compound  symmetry  system  theory  result  experiment
TiNbSiGe  Pmmm  +1% uniaxial strain along [001]  GGA-PBEsol  lattice constant a 3.556 Å; lattice constant b 4.584 Å; lattice constant c 7.609 Å; density 6.465 g/cm³; mean distance to the nearest neighbour 2.585 Å; shortest distance from Ge to its first shell of neighbours 2.561 Å  -
Ba2SnTiO6  Fm-3m  -  GW (G₀W₀@PBE)  theoretical band gap 4.26 eV  -
Fe₃SnGe  #160  -2.25% biaxial strain in the (0001) plane  GGA-PBE  volume 14.5 Å³ per atom  -
ZnS  P3m1  -  GGA-PBEsol  volume 19.2 Å³ per atom  ZnS (8-layer polytype, P63mc): volume 19.71 Å³/atom (diffraction)